As measured, CdCO3 (R-3c) has a volume of 11.39 Å³/atom (diffraction).
Task: estimate the r²SCAN result for otavite (CdCO3) (R-3c).
Answer: V/N 11.6 Å³ per atom

Q: What does r²SCAN give for Sn3GeSi2N8 (Pm)?
A: The V/N is 13.5 Å³ per atom.

Q: What does PBE give for Sn4P3 (R-3m) (+1.5% uniaxial strain along [11-20])?
A: The V/N is 24.1 Å³ per atom.

Experiment gives LiPdGa2 (Fm-3m) at ambient pressure a volume of 13.87 Å³/atom (diffraction).
Q: What does LDA give for LiPdGa2 (Fm-3m) (at 5 GPa)?
A: The V/N is 13.1 Å³ per atom.

Q: What does GFN1-xTB (tight binding) give for In4P3N (P-43m)?
A: The V/N is 24.2 Å³ per atom.

Q: What does SevenNet-l3i5 (machine-learned potential) give for Pb2YTaS6 (C2/m)?
A: The V/N is 24.7 Å³ per atom.

In experiments on unstrained PbZrO3 (Amm2), the volume is 14.36 Å³/atom (diffraction).
Q: What does PET-OMat-S (machine-learned potential) give for PbZrO3 (Amm2) (-0.75% uniaxial strain along [010])?
A: The V/N is 15.0 Å³ per atom.

Q: What does PBE+D3(BJ) give for Mo2Se3Te (P3m1) (-1% uniaxial strain along [11-20])?
A: The V/N is 20.6 Å³ per atom.